Calculated properties

NbC [No. 194]; PBEsol; cell length a 3.090 Å; lattice parameter c 5.290 Å; D_calc 7.966 g/cm3; average nearest-neighbour interatomic distance 2.221 Å; shortest nearest-neighbor distance 2.221 Å [experiment: NbC (NaCl type, Fm-3m): density = 7.85 g/cm³ (X-ray density)]
TiMoSe4 [P-6m2]; LDA (remark: doubtful: the average over energy may be far from the value at the Fermi level itself, and can even change the other way); DOS within ~0.4 eV of EF 0.290 states/eV per atom
NbPt2 [No. 71]; PET-OMAD-S (machine-learned potential); mean atomic volume 15.5 Å3/atom [experiment: volume = 15.60 Å³/atom (diffraction)]
ordered AlP0.6Sb0.4 [No. 119]; r2SCAN (remark: doubtful: it includes the strain energy of another functional's geometry); heat of formation -0.48 eV per atom
PbMgSeTe (11-20) [No. 160], 8.5 Å film; HSE06; calculated band gap 2.20 eV
RuCo5 (100) [No. 12], 18.3 Å film; PBEsol; magnetization M 1.32 Bohr magnetons per atom
InGaBP3 (11-20) [No. 156], 5.6 Å film; PBE+D3 (remark: doubtful); E_vac − EF 4.89 eV
AlInGa2Sb4 [No. 6]; mBJ; electron effective mass m* 0.04 mₑ